When NbRh (Pmma) is measured, the volume is 15.25 Å³/atom (diffraction).
Q: What does r2SCAN give for NbRh (space group Pmma)?
A: The volume per atom is 15.7 Å3/atom.

Task: estimate the r2SCAN result for VFe₂Se₃ (space group P2₁/m, monoclinic).
Answer: volume per atom 21.4 Å3/atom

Task: estimate the r2SCAN+U result for CaGeVO4 (space group Pnma).
Answer: volume per atom 13.1 Å3/atom

Task: estimate the r2SCAN+U result for MoTl₂F₅ (space group Pnma, orthorhombic).
Answer: volume per atom 17.7 Å3/atom

Q: What does r2SCAN+rVV10 give for hexagonal Ge2Sb2Te5 (space group P-3m1)?
A: The volume per atom is 29.9 Å3/atom.

Task: estimate the r2SCAN result for Ti3AlC2 (space group P63/mmc).
Answer: volume per atom 12.7 Å3/atom

Task: estimate the r2SCAN result for V₁₅Sr₂₄SbO₆₄ (space group R3m, rhombohedral).
Answer: volume per atom 14.2 Å3/atom

Task: estimate the r2SCAN result for SnCuZr (space group Pnma, orthorhombic).
Answer: volume per atom 18.6 Å3/atom

Q: What does r2SCAN give for Mn₂CrB₄ (space group Immm, orthorhombic)?
A: The volume per atom is 8.1 Å3/atom.

Q: What does r2SCAN give for Al₃₅AuN₃₆ (space group P3m1, trigonal)?
A: The volume per atom is 10.5 Å3/atom.

Q: What does r2SCAN+rVV10 give for sulvanite-type Cu3VTe4 (space group P-43m)?
A: The volume per atom is 25.1 Å3/atom.

Q: What does r2SCAN give for ScTiAs (space group I4/mmm) (no spin)?
A: The volume per atom is 17.8 Å3/atom.

Task: estimate the r2SCAN result for ScMn2 (space group Cmcm).
Answer: volume per atom 16.7 Å3/atom

Task: estimate the rev-vdW-DF2 result for CuSbTe (space group C2/m, monoclinic).
Answer: volume per atom 27.9 Å3/atom

Task: estimate the r2SCAN result for CuMg₃Sc₄ (space group P4/mmm, tetragonal).
Answer: volume per atom 21.9 Å3/atom

Q: What does r2SCAN give for HfNi₂Sb (space group P6₃/mmc, hexagonal)?
A: The volume per atom is 15.6 Å3/atom.